DFT results

Task: estimate the r2SCAN+rVV10 result for a chlorine-for-selenium substitution (Cl_Se) (site 1 of 6) in TaMo3Se6Te2 [P3m1] (1-in-18 replacement).
Answer: a-axis length 3.404 Å, cell length c 26.48 Å, average distance from the dopant site to its 3 nearest neighbors 2.523 Å and ΔV/V (per-atom volumes) -0.158 %

Q: What does r2SCAN meta-GGA give for a molybdenum-for-manganese substitution (Mo_Mn) in MnGa2 [P4/mmm] (8.33% Mo doping)?
A: The a-axis length is 4.338 Å, the cell length c is 2.641 Å, the average distance from the dopant site to its 10 nearest neighbors is 2.605 Å and the ΔV/V (per-atom volumes) is 1.674 %.

Q: What does r2SCAN meta-GGA give for a hafnium-for-barium substitution (Hf_Ba) in BaLaSi2 [P2_1/m] (1-in-8 replacement)?
A: The a-axis length is 4.588 Å, the lattice parameter b is 6.750 Å, the cell length c is 7.747 Å, the average distance from the dopant site to its 6 nearest neighbors is 3.004 Å and the ΔV/V (per-atom volumes) is -2.061 %.

Task: estimate the DFT (PBEsol) result for a nickel-for-cobalt substitution (Ni_Co) (site 1 of 2) in Mn2IrCo2PtAl2 [P-4m2] (1-in-8 replacement).
Answer: a-axis length 4.154 Å, cell length c 5.889 Å, average distance from the dopant site to its 8 nearest neighbors 2.548 Å and ΔV/V (per-atom volumes) 0.387 %

Task: estimate the r2SCAN meta-GGA result for Pt2AuCu9 [P4/mmm].
Answer: a-axis length 3.707 Å and cell length c 11.06 Å

Task: estimate the r2SCAN meta-GGA result for TaIrCo [P63/mmc].
Answer: a-axis length 4.232 Å and cell length c 5.330 Å

Q: What does r2SCAN meta-GGA give for a sodium-for-tin substitution (Na_Sn) in LN-type zinc tin trioxide (25% Na doping)?
A: The a-axis length is 5.252 Å, the cell length c is 14.21 Å, the average distance from the dopant site to its 6 nearest neighbors is 2.295 Å and the ΔV/V (per-atom volumes) is 0.664 %.

Task: estimate the DFT (PBEsol) result for Zr3Fe [P4/mmm].
Answer: a-axis length 3.188 Å, cell length c 7.336 Å, mass density 7.337 g/cm³, mean nearest-neighbor separation 2.821 Å and smallest interatomic separation 2.726 Å

Task: estimate the HSE06 hybrid DFT result for ordered In0.2Ga0.8As0.2Sb0.8 [Imm2].
Answer: a-axis length 4.348 Å, lattice parameter b 21.62 Å, cell length c 6.126 Å, mass density 5.513 g/cm³, mean nearest-neighbor separation 2.600 Å and smallest interatomic separation 2.476 Å

Task: estimate the r2SCAN meta-GGA result for ScZnIn [P31m].
Answer: a-axis length 7.630 Å and cell length c 3.513 Å

Q: What does r2SCAN meta-GGA give for Zr4N3 [C2/m]?
A: The a-axis length is 10.79 Å, the lattice parameter b is 3.260 Å and the cell length c is 5.615 Å.

Q: What does DFT (PBEsol) give for ordered Cs0.5K0.5NaTe [C2/m]?
A: The a-axis length is 9.261 Å, the lattice parameter b is 5.347 Å and the cell length c is 8.814 Å.

Q: What does r2SCAN meta-GGA give for iron(II) diphosphate (Fe2P2O7) [C2/m]?
A: The a-axis length is 6.523 Å, the lattice parameter b is 8.020 Å and the cell length c is 4.700 Å.

Task: estimate the r2SCAN meta-GGA result for Cr substituting for Ni in wolframite-type NiMoO4 [P2/c] (1 in 4) (remark: not the ground state).
Answer: a-axis length 4.561 Å, lattice parameter b 5.629 Å, cell length c 4.883 Å, average distance from the dopant site to its 6 nearest neighbors 1.981 Å and ΔV/V (per-atom volumes) -0.364 %

Q: What does DFT (PBEsol) give for Mn4NiAuN2 [P-6m2]?
A: The a-axis length is 2.800 Å, the cell length c is 12.59 Å, the mass density is 9.777 g/cm³, the mean nearest-neighbor separation is 2.109 Å and the smallest interatomic separation is 1.925 Å.

Q: What does r2SCAN meta-GGA give for ZrNbNiP [P2_1/m]?
A: The a-axis length is 5.148 Å, the lattice parameter b is 3.567 Å, the cell length c is 7.214 Å, the mass density is 7.324 g/cm³, the mean nearest-neighbor separation is 2.434 Å and the lattice angle β of the conventional cell is 110.4 deg.

Task: estimate the r2SCAN meta-GGA result for a copper-for-gold substitution (Cu_Au) in PtAuGa2 [P-3m1] (1-in-9 replacement).
Answer: a-axis length 3.912 Å, cell length c 5.361 Å, average distance from the dopant site to its 8 nearest neighbors 2.612 Å and ΔV/V (per-atom volumes) -0.944 %

Q: What does r2SCAN meta-GGA give for La2CoGe2 [C2/m]?
A: The a-axis length is 11.23 Å, the lattice parameter b is 4.200 Å and the cell length c is 11.12 Å.

Q: What does r2SCAN meta-GGA give for ordered Ag2Te0.5Se2.5 [I4/m]?
A: The a-axis length is 8.861 Å, the cell length c is 5.567 Å, the mass density is 7.247 g/cm³, the mean nearest-neighbor separation is 2.742 Å and the Se–neighbour distance averaged over the 6 closest atoms is 2.797 Å.

Task: estimate the r2SCAN meta-GGA result for As substituting for Zn in chalcopyrite ZnSnP2 [I-42d] (1 in 8).
Answer: a-axis length 5.694 Å, cell length c 11.38 Å, average distance from the dopant site to its 4 nearest neighbors 2.531 Å and ΔV/V (per-atom volumes) 2.179 %

Q: What does DFT (PBEsol) give for a lead-for-tantalum substitution (Pb_Ta) (next to 13 Mn and 3 Ta) in TaMn3 [P3m1] (1-in-9 replacement) (remark: not the ground state; doubtful)?
A: The a-axis length is 4.698 Å, the cell length c is 7.772 Å, the average distance from the dopant site to its 16 nearest neighbors is 2.832 Å and the ΔV/V (per-atom volumes) is 0.667 %.

Q: What does r2SCAN meta-GGA give for Ru4Cu3O12 [Im-3]?
A: The a-axis length is 7.306 Å.

Task: estimate the DFT (PBEsol) result for ordered Pb4SnS2.5Te2.5 [P1].
Answer: a-axis length 4.340 Å, lattice parameter b 8.633 Å and cell length c 16.25 Å

Q: What does r2SCAN meta-GGA give for Ga substituting for Sn in SnGe4 [Imma] (1 in 6)?
A: The a-axis length is 4.119 Å, the lattice parameter b is 4.091 Å, the cell length c is 29.39 Å, the average distance from the dopant site to its 4 nearest neighbors is 2.457 Å and the ΔV/V (per-atom volumes) is -1.684 %.

Q: What does r2SCAN meta-GGA give for a magnesium-for-bismuth substitution (Mg_Bi) in Zr2BiAs [P6_3/mmc] (1-in-8 replacement)?
A: The a-axis length is 3.932 Å, the cell length c is 13.80 Å, the average distance from the dopant site to its 6 nearest neighbors is 3.114 Å and the ΔV/V (per-atom volumes) is -0.131 %.

Q: What does r2SCAN meta-GGA give for a magnesium-for-chromium substitution (Mg_Cr) in Cu3Au-type CrPt3 (1-in-8 replacement)?
A: The a-axis length is 3.899 Å, the average distance from the dopant site to its 12 nearest neighbors is 2.770 Å and the ΔV/V (per-atom volumes) is 0.386 %.

Task: estimate the DFT (PBEsol) result for Sr2Co2O5 [Cm].
Answer: a-axis length 7.500 Å, lattice parameter b 16.12 Å and cell length c 5.300 Å

Task: estimate the r2SCAN meta-GGA result for TaFe4Zn [F-43m].
Answer: a-axis length 6.736 Å

Task: estimate the r2SCAN meta-GGA result for B substituting for Si (site 2 of 11) in SnSi15 [Pmm2] (1 in 30).
Answer: a-axis length 3.829 Å, lattice parameter b 7.731 Å, cell length c 11.00 Å, average distance from the dopant site to its 4 nearest neighbors 2.094 Å and ΔV/V (per-atom volumes) -2.850 %

Task: estimate the r2SCAN meta-GGA result for sodium metaniobate (NaNbO3) [Pmc2_1].
Answer: a-axis length 7.731 Å, lattice parameter b 5.498 Å and cell length c 5.572 Å
Experiment gives NaNbO3 (Pmc21) a = 7.864, b = 5.631, c = 5.548 Å (diffraction, on the paper's own axes).

Task: estimate the r2SCAN meta-GGA result for Sc3Ru2Co [P4/mmm].
Answer: a-axis length 3.170 Å, cell length c 9.455 Å, mass density 6.919 g/cm³, mean nearest-neighbor separation 2.734 Å and smallest interatomic separation 2.725 Å

Q: What does r2SCAN meta-GGA give for Ta2Nb4Si5 [C2/c]?
A: The a-axis length is 9.462 Å, the lattice parameter b is 16.75 Å and the cell length c is 5.208 Å.